Calculated properties

InAl2Sb3 in P1, +4.5% uniaxial strain along [001] by PET-OMAD-S (machine-learned potential) -> volume 31.4 Å³/atom
tetragonal Cu2 Pb1 Sn1 Te4 in I-4 by SevenNet-0 (machine-learned potential) -> formation energy -0.20 eV/atom
lonsdaleite (C) in P6_3/mmc, 6 GPa by rSCAN -> electron effective mass 0.37 m_e [expt.: C (diamond, Fd-3m) at ambient pressure: electron mass = 0.386 m_e (single crystal, conductivity, time-resolved cyclotron resonance)]
GaY2BN4 in Cm by DFT-PBE -> volume 16.4 Å³/atom
trigonal ordered HfS0.5Se0.5Te in P3m1 by DFT-PBE -> density of states within about 0.4 eV of the Fermi level 0.221 states/eV per atom
tetragonal Al2 Rh1 in P4/mmm, [100]–[001] shear strain: +4.5% by PET-OMat-S (machine-learned potential) -> energy relative to the unstrained cell 6.029 meV/atom, shear stress 2.527 GPa
monoclinic ordered ScTa0.5Nb0.5O4 in C2 by SevenNet-l3i5 (machine-learned potential) -> volume 11.4 Å³/atom
tetragonal La1 Nb1 O4 in P-4m2, in the unit cell of YNbO4 by HSE06@PBE -> calculated smallest direct gap 3.191 eV [expt.: unstrained La1 Nb1 O4 (monoclinic fergusonite, C2/c): band gap = 4.35 eV (powder, UV-vis diffuse reflectance)]
HfZrTaN3 in P3m1 by DFT-PBE -> density of states within about 0.4 eV of the Fermi level 0.365 states/eV per atom
TiN in P63/mmc by DFT-PBE -> density of states within about 0.2 eV of the Fermi level 0.374 states/eV per atom
tetragonal Hf1 O6 Pb1 Sr2 in P4/m by DFT-PBE -> density 7.479 g/cm³, mean distance to the nearest neighbour 2.204 Å, lattice constant a 5.851 Å, lattice constant c 4.260 Å, mean distance from the Pb site to its 6 nearest neighbours 2.168 Å
orthorhombic In1 Li1 Ni1 Zr2 in Cmmm by MACE-MPA-0 (machine-learned potential) -> volume 18.7 Å³/atom
cubic Br4 Ge1 in P-43m, biaxial ε_∥ = +3%, (001) plane by DFT (LDA) (remark: doubtful) -> hole mass (harmonic mean over directions) 2.144 m_e
trigonal N3 V2 Zr1 in P-3m1 by PET-OMat-S (machine-learned potential) -> volume 9.9 Å³/atom
Br4 Pb1 Sn1, two-dimensional (2D) nanosheet by HSE06@PBE -> calculated band gap 2.99 eV
tetragonal ordered ZrGe0.5Si0.5O4 in I-4, -2.4% uniaxial strain parallel to [001] by DFT-PBEsol -> volume 10.0 Å³/atom
HgZnSeTe in R3m by DFT-PBE -> volume 30.0 Å³/atom
D023 ZrAl3 in I4/mmm, +4.5% biaxial strain in the (001) plane by DFT-PBE -> density of states within about 0.2 eV of the Fermi level 0.337 states/eV per atom, energy relative to the unstrained cell 48.59 meV/atom, mean in-plane stress, positive in tension 8.974 GPa
trigonal ordered Mg0.25Zn0.75Se0.5Te0.5 in P3m1 by DFT (LDA) -> hole mass (harmonic mean over directions) 0.317 m_e
rhombohedral Ba1 Hg1 O2 in R-3m by DFT-PBEsol -> formation energy -1.68 eV/atom
CuScO2 in P4/mmm by PBE+D3(BJ) -> density of states within about 0.2 eV of the Fermi level 0.303 states/eV per atom, mean Fermi velocity 5.169 10⁵ m/s
tetragonal La2 Li1 Rh2 in P4/mbm by DFT-PBEsol (remark: without LO-TO splitting) -> highest zone-center phonon 284 cm-1
HfSiO4 in P-421m, at 2.5 GPa by DFT-PBE -> electron effective mass 1.56 m_e
hexagonal ordered InSe0.5S0.5 in P-6m2 by vdW-DF-cx -> calculated smallest direct gap 0.449 eV